Simulation summary

Compound & Symmetry & System & experiment & Method & Remark & Result \\
\hline
NaLiTaNbO6 & #146 & +3% (11-20) biaxial strain & - & PW91 & - & calculated lowest direct bandgap 3.035 eV \\
ScGeSbTe4 & #67 & -0.8% (001) biaxial strain & - & DFT (PBE) & - & ΔE vs. the undeformed cell 0.983 meV atom⁻¹; average of the two in-plane principal stresses (tension taken as positive) -0.591 GPa \\
In6AlP7 & I-4m2 & +1.5% biaxial strain in the (001) plane & - & DFT-LDA & - & volume 24.4 A^3/atom \\
raspite (PWO) & #14 & ε_[100] = +0.5%, uniaxial & unstrained PbWO4 (P21/c): volume 14.89 Å³/atom (diffraction) & DFT (PBE) & - & volume 15.9 A^3/atom \\
VHI & P63/mmc & - & - & DFT (r2SCAN) & doubtful: it includes the strain energy of another functional's geometry & enthalpy of formation -0.14 eV/atom \\
AgMoP2Se6 & C2 & - & - & r²SCAN+rVV10 & - & largest single-site spin moment (m_max) 2.361 Bohr magnetons \\
LuIn3 & #221 & fixed LaIn3 cell & - & DFT (PBEsol) & - & average nearest-neighbor distance ⟨dNN⟩ 3.327 Å; average distance from the Lu site to its 12 nearest neighbors 3.327 Å \\
cubic STO & - & +0.75% (111) biaxial strain & unstrained SrTiO3 (cubic perovskite, Pm-3m): highest zone-centre phonon 546 cm⁻¹ (earlier experimental reports) & DFT (PBEsol) & without LO-TO splitting & highest-frequency Γ mode without LO–TO splitting 526 cm^-1 \\
berlinite (aluminium phosphate) & - & ε_[11-20] = -1.5%, uniaxial & unstrained AlPO4 (phase not stated): optical gap 8.1 eV & PBE0@PBE & - & calculated Eg 8.42 eV \\
Cu2FeSSe2 & #156 & ε_[11-20] = +2%, uniaxial & - & hybrid DFT (HSE06) & - & largest single-site spin moment (m_max) 2.950 Bohr magnetons \\
W3Mn3B4 & #38 & ε_[001] = +2%, uniaxial & - & DFT (PBEsol) & - & density of states within about 0.2 eV of the Fermi energy 0.567 states/eV per atom; degree of spin polarisation around EF 16.37 %; largest single-site spin moment (m_max) 1.886 Bohr magnetons; ΔE vs. the undeformed cell 4.964 meV atom⁻¹; stress along the uniaxial loading direction (positive for tension) 7.949 GPa \\
SrC2N2Te2 & #15 & - & - & DFT (r2SCAN) & doubtful & me* 1.05 m₀ \\
MnAs2F12 & #122 & - & - & PBE+U & - & enthalpy of formation -2.56 eV/atom \\
Ba2ZrTiO6 & #225 & ε_[110] = +1%, uniaxial & - & rigid-ion Morse (force field) & without LO-TO splitting & highest-frequency Γ mode without LO–TO splitting 850 cm^-1 \\
HfZr5N6 & #187 & (10-10)-plane biaxial strain: +3.6%, cell clamped out of plane & - & DFT (r2SCAN) & - & density of states within about 0.4 eV of the Fermi energy 0.303 states/eV per atom; ΔE vs. the undeformed cell 56.49 meV atom⁻¹; average of the two in-plane principal stresses (tension taken as positive) 19.51 GPa \\
stannic oxide (SnO2) & #137 & - & - & SevenNet-l3i5 (machine-learned potential) & doubtful: the cell is unstable against strain in DFT & c11 239.7 GPa; c12 243.8 GPa; c13 63.33 GPa; c33 168.4 GPa; c44 -41.09 GPa \\
Pb3Sn & C2/m & - & - & PET-OMAD-S (machine-learned potential) & doubtful & lowest Γ-point phonon frequency excluding acoustic modes (imaginary reported as negative) 21.11 cm^-1 \\
NiAs-type NbS & P63/mmc & +2% biaxial strain in the (0001) plane & - & CHGNet 0.3.0 (machine-learned potential) & without LO-TO splitting & highest-frequency Γ mode without LO–TO splitting 218 cm^-1 \\
InAlNSb & R3m & -1.5% uniaxial strain along [1-100] & - & DFT (PBE) & - & density of states within about 0.2 eV of the Fermi energy 0.242 states/eV per atom; stress along the uniaxial loading direction (positive for tension) -0.496 GPa \\
Pb3Zn2S3Se2 & R3m & - & - & SevenNet-l3i5 (machine-learned potential) & - & volume 30.3 A^3/atom \\
columbite titania & - & ε_[010] = -2%, uniaxial & unstrained TiO2 (P42/mnm): volume 10.41 Å³/atom (diffraction) & DFT (r2SCAN) & - & volume 10.2 A^3/atom \\
W4S5Te3 & #6 & - & - & SevenNet-0+D3(BJ) (machine-learned potential) & - & volume 20.2 A^3/atom \\
Fe9CoPtPd & #6 & - & - & MS2 & doubtful: it includes the strain energy of another functional's geometry & enthalpy of formation -0.06 eV/atom \\
Ti4WN5 & #71 & - & - & SevenNet-0 (machine-learned potential) & - & volume 9.7 A^3/atom \\